First-principles data

Within PBEsol, trigonal NaCaLaF6 [P3] (-2% biaxial strain in the (0001) plane) is found to have a volume of 13 Å³/atom. Ga2In2AlN5 [R-3m] (on the lattice of Sc2In2AlN5) was studied in SCAN, where its theoretical band gap equals 1.0 eV. Mg2CdZnO4 [P-4m2] (at 2 GPa) was studied in GW (G₀W₀@r2SCAN), where its theoretical band gap equals 3.3 eV. Within SCAN, hexagonal Ni2B [P63/mmc] is found to have a volume of 9 Å³/atom. Measurements on Ni2B (I4/mcm) find a volume of 8.82 Å³/atom (diffraction). Within rVV10, trigonal Hf3Pt2SSe9 [P3m1] (+1% uniaxial strain along [1-100]) (remark: without LO-TO splitting) is found to have a highest zone-center phonon of 282 cm-1. Ba2CrVSO5 [I4mm] was studied in r2SCAN (remark: not the ground state), where its magnetic moment equals 0.3 μB/atom. monoclinic In3GaSe2S2 [Cm] was studied in r2SCAN+D3(BJ), where its shortest distance from Se to its first shell of neighbours equals 2.471 Å and its longest distance from Se to its first shell of neighbours equals 2.676 Å. Within r2SCAN0, antiperovskite Ca3SnO (+2.25% biaxial strain in the (110) plane, other dimensions held) is found to have a theoretical band gap of 1.2 eV. cubic MgHfPd2 [Fm-3m] was studied in HSE06, where its density of states within about 0.2 eV of the Fermi level equals 0.457 states/eV per atom and its mean Fermi velocity equals 7.426 10⁵ m/s. rhombohedral HgZnS2 [R3m] was studied in r2SCAN, where its density equals 6.062 g/cm³, its mean distance to the nearest neighbour equals 2.387 Å, its lattice constant a equals 3.974 Å, its lattice constant c equals 19.83 Å and its mean distance from the S site to its 4 nearest neighbours equals 2.454 Å. orthorhombic AuAs [Cmcm] was studied in BEEF-vdW, where its volume equals 23 Å³/atom. trigonal Sr2CaSe3 [P-3m1] was studied in MS2, where its theoretical smallest direct gap equals 3.257 eV.